Simulation summary

YLi4Ag (F-43m) by r2SCAN (remark: without LO-TO splitting) => maximum zone-center phonon frequency (no LO-TO splitting) 531 cm^-1
stannite-type CuZn2InS4, +1.6% uniaxial strain along [110] by PBEsol (remark: without LO-TO splitting) => maximum zone-center phonon frequency (no LO-TO splitting) 331 cm^-1
KO (P-6m2) by PBEsol (remark: without LO-TO splitting) => maximum zone-center phonon frequency (no LO-TO splitting) 791 cm^-1 [lab value: KO (Cmce): highest zone-centre phonon 762 cm⁻¹ (powder, Raman)]
La4N2Se3 (C2/c) by HSE06 (remark: without LO-TO splitting) => maximum zone-center phonon frequency (no LO-TO splitting) 531 cm^-1
AuGaTe2 (I-42d), +3.6% uniaxial strain along [110], other dimensions held by r2SCAN (remark: without LO-TO splitting) => maximum zone-center phonon frequency (no LO-TO splitting) 188 cm^-1
B2 CoAl (Pm-3m) by vdW-DF-cx (remark: without LO-TO splitting) => maximum zone-center phonon frequency (no LO-TO splitting) 339 cm^-1
POFCl2 (P2_1/c) by rVV10 (remark: without LO-TO splitting) => maximum zone-center phonon frequency (no LO-TO splitting) 1253 cm^-1
CuAl (P4/mmm) by HSE03 (remark: doubtful: this method may have relaxed the cell to another structure than the given one; without LO-TO splitting) => maximum zone-center phonon frequency (no LO-TO splitting) 240 cm^-1
Sn2Si3Ge5 (R3m), +1.5% shear strain between [0001] and [1-100] by PET-OMAD-S (machine-learned potential) (remark: without LO-TO splitting) => maximum zone-center phonon frequency (no LO-TO splitting) 378 cm^-1
In3AlP2As2 (P3m1) by PBEsol (remark: without LO-TO splitting) => maximum zone-center phonon frequency (no LO-TO splitting) 364 cm^-1
CaLaIn4 (Imm2) by HSE06 (remark: without LO-TO splitting) => maximum zone-center phonon frequency (no LO-TO splitting) 164 cm^-1
Mg2CdSc6Ga3 (Cmmm) by r2SCAN (remark: without LO-TO splitting) => maximum zone-center phonon frequency (no LO-TO splitting) 284 cm^-1
AlSCl (P3m1), +1% uniaxial strain along [1-100] by rVV10 (remark: without LO-TO splitting) => maximum zone-center phonon frequency (no LO-TO splitting) 552 cm^-1
MgGeO3 (R32) by PBEsol (remark: without LO-TO splitting) => maximum zone-center phonon frequency (no LO-TO splitting) 705 cm^-1 [lab value: MgGeO3 (R-3): highest zone-centre phonon 722 cm⁻¹ (powder, Raman and infrared spectroscopy)]
Hf2Mo2CN2 (Imm2), on the lattice of Hf2Nb2CN2 by PBEsol (remark: without LO-TO splitting) => maximum zone-center phonon frequency (no LO-TO splitting) 598 cm^-1
CdZn2S2Te (Imm2) by PET-MAD-S 1.6 (machine-learned potential) (remark: without LO-TO splitting) => maximum zone-center phonon frequency (no LO-TO splitting) 296 cm^-1
K2TlVSe4 (I-42m), +2% uniaxial strain along [001] by HSE06 (remark: without LO-TO splitting) => maximum zone-center phonon frequency (no LO-TO splitting) 378 cm^-1
HfNb2 (Cmmm), on the lattice of TaNb2 by PBEsol (remark: without LO-TO splitting) => maximum zone-center phonon frequency (no LO-TO splitting) 219 cm^-1
Hf2TiGeC4 (P3m1) by r2SCAN (remark: without LO-TO splitting) => maximum zone-center phonon frequency (no LO-TO splitting) 755 cm^-1
spinel Ni2GeO4, at 4 GPa by HSE12s (remark: without LO-TO splitting) => maximum zone-center phonon frequency (no LO-TO splitting) 822 cm^-1
MoPt2Cu (P4/mmm) by r2SCAN (remark: without LO-TO splitting) => maximum zone-center phonon frequency (no LO-TO splitting) 237 cm^-1
Sn3Ge8Pb (P3m1) by GFN1-xTB (tight binding) (remark: without LO-TO splitting) => maximum zone-center phonon frequency (no LO-TO splitting) 236 cm^-1
RbK3Zn2As2H2 (Pm), -3.6% uniaxial strain along [001], other dimensions held by PBEsol (remark: without LO-TO splitting) => maximum zone-center phonon frequency (no LO-TO splitting) 1315 cm^-1
Pb4CGe3 (P-4m2), -1.5% biaxial strain in the (001) plane by MACE-MPA-0 (machine-learned potential) (remark: without LO-TO splitting) => maximum zone-center phonon frequency (no LO-TO splitting) 345 cm^-1
BiGa3Te6 (R3m), on the lattice of BiSb3Te6 by r2SCAN+rVV10 (remark: without LO-TO splitting) => maximum zone-center phonon frequency (no LO-TO splitting) 166 cm^-1
SnZnSe2 (R3m), at 1 GPa by rVV10 (remark: without LO-TO splitting) => maximum zone-center phonon frequency (no LO-TO splitting) 229 cm^-1
MoSe2 (P4_2/mnm) by r2SCAN (remark: without LO-TO splitting) => maximum zone-center phonon frequency (no LO-TO splitting) 280 cm^-1 [lab value: MoSe2 (bilayer, P63/mmc): highest zone-centre phonon 354 cm⁻¹ (few layers, 2 layers, 4 K, near-resonant Raman)]
Na3AgCl3Br (Pm-3m) by PBEsol (remark: without LO-TO splitting) => maximum zone-center phonon frequency (no LO-TO splitting) 212 cm^-1
MnGa2Se4 (I-4) by B3LYP (remark: without LO-TO splitting) => maximum zone-center phonon frequency (no LO-TO splitting) 236 cm^-1 [lab value: highest zone-centre phonon 255.3 cm⁻¹ (single crystal, 295 K, polarised Raman)]
LaScPt2Ge2 (P-3m1) by SevenNet-l3i5 (machine-learned potential) (remark: without LO-TO splitting) => maximum zone-center phonon frequency (no LO-TO splitting) 210 cm^-1
GaPSe4 (P-42c) by PET-OMat-S+D3(BJ) (machine-learned potential) (remark: doubtful: it relaxed to a cell whose proportions differ from the given one's by over 8%; without LO-TO splitting) => maximum zone-center phonon frequency (no LO-TO splitting) 421 cm^-1
CuScCl4 (I-4) by HSE06 (remark: without LO-TO splitting) => maximum zone-center phonon frequency (no LO-TO splitting) 372 cm^-1